Computed values

compound  symmetry  case  functional  remark  top optical phonon [cm⁻¹]  measured
CuInSe2  P-4m2  +2% biaxial strain in the (001) plane  r2SCAN meta-GGA  without LO-TO splitting  200  unstrained CuInSe2 (I-42d): highest zone-centre phonon = 212 cm⁻¹ (unpolarised far-infrared reflectivity)
cubic perovskite caesium tin bromide  -  +1% [110] uniaxial strain  PET-OMat-S (machine-learned potential)  without LO-TO splitting  55  -